First-principles data

Task: estimate the hybrid DFT (HSE06) result for Sc6Bi2SbTe3 (space group C2/m) (-3% biaxial strain in the (001) plane).
Answer: computed VBM–CBM gap 0.0 eV

Task: estimate the PBEsol+SOC result for tetragonal MnPd (space group No. 123) (at 12 GPa) (remark: not the ground state).
Answer: computed VBM–CBM gap 0.0 eV

Q: What does hybrid DFT (HSE06) give for tetragonal Mg₂CuAlS₄ (space group No. 121)?
A: The computed VBM–CBM gap is 3.5 eV.

Q: What does DFT (r2SCAN) give for monoclinic CuWS₄ (space group No. 13) (at 2 GPa)?
A: The computed VBM–CBM gap is 0.0 eV.

Q: What does LAK give for monoclinic HfZr₅C₃N₃ (space group No. 8) (-3.6% biaxial strain in the (001) plane)?
A: The computed VBM–CBM gap is 0.0 eV.

Q: What does hybrid DFT (HSE06) give for cubic Ag₃SO₄F (space group No. 215)?
A: The computed VBM–CBM gap is 2.6 eV.

Task: estimate the TPSS result for NbPtS2Se2 (space group Pm) (at 4 GPa).
Answer: computed VBM–CBM gap 0.0 eV

Q: What does rVV10 give for monoclinic C₇H₁₀O₅ (space group No. 4) (at 1 GPa)?
A: The computed VBM–CBM gap is 4.2 eV.

Task: estimate the HSE12s result for BaC2 (space group C2/c).
Answer: computed VBM–CBM gap 3.4 eV

Task: estimate the MS2 result for orthorhombic FeB₄ (+3% uniaxial strain along [010]).
Answer: computed VBM–CBM gap 0.0 eV
Measurements on unstrained FeB4 (Pnnm) find a band gap of 0 eV (a metal, no gap).

Task: estimate the rVV10 result for orthorhombic SiSSe (space group No. 46).
Answer: computed VBM–CBM gap 1.8 eV

Task: estimate the DFT (r2SCAN) result for orthorhombic Ti₃Ga₄ (space group No. 71) (-1% uniaxial strain along [100]).
Answer: computed VBM–CBM gap 0.0 eV

Q: What does HSE06+D3 give for rhombohedral MoS₂ (+6.75% shear strain between [11-20] and [0001])?
A: The computed VBM–CBM gap is 1.6 eV.

Q: What does HSE12s give for hexagonal LaFCl₂ (space group No. 194)?
A: The computed VBM–CBM gap is 6.1 eV.

Task: estimate the DFT (LDA) result for Sr2NiO3F (space group P4/nmm).
Answer: computed VBM–CBM gap 0.0 eV

Task: estimate the hybrid DFT (HSE06) result for tetragonal LiBa₄TaNb₂O₁₂ (space group No. 139) (on the lattice of LiSr4TaNb2O12).
Answer: computed VBM–CBM gap 4.0 eV

Q: What does B3LYP give for Mg6MnO8 (space group Fm-3m)?
A: The computed VBM–CBM gap is 4.8 eV.

Task: estimate the evGW@r²SCAN result for orthorhombic C₁₈Br₆ (space group No. 43) (at 1.5 GPa).
Answer: computed VBM–CBM gap 2.8 eV

Task: estimate the DFT (r2SCAN) result for orthorhombic TiWCo₅NiAl₄ (space group No. 47).
Answer: computed VBM–CBM gap 0.0 eV

Task: estimate the r²SCAN+D3(BJ) result for monoclinic In₂Si₂O₇ (space group No. 12) (-1% uniaxial strain along [001]).
Answer: computed VBM–CBM gap 3.6 eV

Task: estimate the DFT-PBEsol result for tetragonal Hg₂Zn₅Te₇ (space group No. 119).
Answer: computed VBM–CBM gap 0.4 eV

Task: estimate the DD-RSH-CAM result for alpha-CO (space group P213) (-3.6% uniaxial strain along [001], other dimensions held) (remark: doubtful: the cells may differ in a second way, such as a distortion that only some of them made, so their differences needn't come from the stated change).
Answer: computed VBM–CBM gap 12.6 eV

Task: estimate the hybrid DFT (HSE06) result for tetragonal Al₄GaN₄As (space group No. 119) (+3% uniaxial strain along [001]).
Answer: computed VBM–CBM gap 0.0 eV

Task: estimate the rVV10 result for laitakarite (Bi₄Se₃) (space group No. 166) (+2.4% uniaxial strain along [0001], other dimensions held).
Answer: computed VBM–CBM gap 0.0 eV

Task: estimate the hybrid DFT (HSE06) result for orthorhombic Ti₂NbNi₃Cu₃Al₃ (space group No. 44) (at 15 GPa).
Answer: computed VBM–CBM gap 0.0 eV

Task: estimate the DFT-PBEsol result for tetragonal InBi (space group No. 129) (remark: doubtful: it relaxed to a cell whose proportions differ from the given one's by over 8%).
Answer: computed VBM–CBM gap 0.0 eV

Q: What does HISS give for rhombohedral Au₂AlFeO₄ (space group No. 166) (remark: doubtful)?
A: The computed VBM–CBM gap is 1.5 eV.

Q: What does HSEsol give for triclinic C₁₀H₂₂MnN₄O₁₆P₄ (space group No. 2) (at 7.5 GPa)?
A: The computed VBM–CBM gap is 4.5 eV.

Q: What does hybrid DFT (HSE06) give for Pb5SnSe6 (space group P-3m1) (+3% uniaxial strain along [0001])?
A: The computed VBM–CBM gap is 0.4 eV.

Task: estimate the rev-vdW-DF2 result for monoclinic SnPt₂Se₆ (space group No. 12).
Answer: computed VBM–CBM gap 0.3 eV

Task: estimate the hybrid DFT (HSE06) result for Pb2CdBr6 (space group P-31m).
Answer: computed VBM–CBM gap 3.6 eV

Task: estimate the DFT (r2SCAN) result for trigonal ReMo₃S₇Se (space group No. 156).
Answer: computed VBM–CBM gap 0.0 eV